Simulation summary

rock-salt stannous telluride; rev-vdW-DF2 (remark: negative for an imaginary frequency, though too near zero to be told from a real one; without LO-TO splitting); highest-frequency Γ mode without LO–TO splitting: -14 cm⁻¹ [measured: zone-centre TO phonon = 3.2 meV, or 25.8 cm⁻¹ (rock salt, 4 K)]
α-aluminum trihydride; RPBE; mean atomic volume: 9.4 A^3/atom [measured: AlH3 (Pnnm): volume = 9.52 Å³/atom (293 K, diffraction)]
CuAu-I-type platinum manganese; DFT (PBE) (remark: in its own antiferromagnetic order); magnetic moment: 0.00 Bohr magnetons per atom
hexagonal iron(III) selenite [P63/m, #176]; r2SCAN meta-GGA; cohesive energy: 4.12 eV/atom
CrB-type yttrium monosilicide [Cmcm, #63]; PET-OMATPES (a learned potential that was trained on r2SCAN), at its own relaxed structure and not DFT's; mean atomic volume: 21.7 A^3/atom
Co2MnGe [Fm-3m]; optB88-vdW; mean atomic volume: 11.7 A^3/atom
C54 titanium disilicide [Fddd, #70]; MS2; isotropic shear modulus: 120 GPa; Young's modulus of a randomly oriented polycrystal: 285 GPa; isotropic Poisson's ratio: 0.185; c11: 330 GPa; c12: 26.8 GPa; c13: 86.6 GPa [measured: shear modulus = 116.9 GPa (single crystal, Hill average of Nakamura's measured elastic constants), Young's modulus = 270 GPa (orthorhombic), Poisson's ratio = 0.24]
alpha-stannous sulfide [Pnma, #62], on the r2SCAN+rVV10 structure; G0W0 from r2SCAN; calculated energy gap: 1.38 eV [measured: band gap = 1.1 eV]
clinopyroxene LiCrGe2O6 [P21/c, #14]; optB86b-vdW; c33: 168 GPa; c44: 56.7 GPa; c66: 64.0 GPa
β-lithium aluminide; r2SCAN+rVV10; cohesive energy: 2.87 eV/atom
Sr2(VO)3(SeO3)5 [Pnma]; RPBE (remark: it relaxed far from the starting structure); calculated energy gap: 1.25 eV
tetragonal yttrium nickel borocarbide [I4/mmm, #139]; r2SCAN meta-GGA; cohesive energy: 6.12 eV/atom
α-Bi2O2(SeO3); BLYP; calculated energy gap: 2.96 eV
wolframite-type magnesium wolframate [P2/c, #13], on the r2SCAN structure; RPA; ΔH_f: -2.59 eV/atom [measured: formation enthalpy = -1516 kJ/mol (298 K)]
Al2W3O12 [Pbcn]; PBE0 (remark: the highest of several in any direction); ω_LO(Γ): 1076 cm⁻¹
cotunnite-type plumbous bromide, on the r2SCAN+rVV10 structure; G0W0 from PBE; calculated minimum direct band gap: 4.57 eV [measured: band gap = 4.1 eV (8 K, two-photon excitation spectroscopy)]
orthorhombic Cs2CdGe3S8 [P212121, #19]; HSE06+D3; calculated energy gap: 3.42 eV [measured: band gap = 3.38 eV (orthorhombic)]
wurtzite cadmium(II) selenide [P63mc, #186], on the r2SCAN+rVV10 structure; G0W0 from r2SCAN; calculated minimum direct band gap: 1.89 eV [measured: band gap = 1.74 eV (300 K)]
Sr(NO3)2 [Pa-3]; optB88-vdW; c33: 48.3 GPa; c44: 19.7 GPa; c66: 19.7 GPa [measured: C44 = 15.9 GPa (293 K, ultrasonic)]
akimotoite (magnesium metasilicate); MS2; bulk modulus K: 211 GPa [measured: bulk modulus = 210 GPa (akimotoite, isothermal, from P-V-T fit)]
fergusonite lanthanum orthoniobate; r2SCAN meta-GGA; mean atomic volume: 14.0 A^3/atom [measured: volume = 13.95 Å³/atom (diffraction)]
aluminium antimonide, on the r2SCAN+rVV10 structure; PBE0; calculated minimum direct band gap: 2.93 eV [measured: smallest direct gap = 2.22 eV (zincblende)]
monoclinic Ba2ZnSi2O7 [C2/c, #15]; BLYP; static k value: 10.5 [measured: static permittivity = 8.09 (polycrystal, microwave measurement at 12.5 GHz)]
hexagonal Ce3Al; HSEsol; mean atomic volume: 29.0 A^3/atom [measured: volume = 29.27 Å³/atom (diffraction)]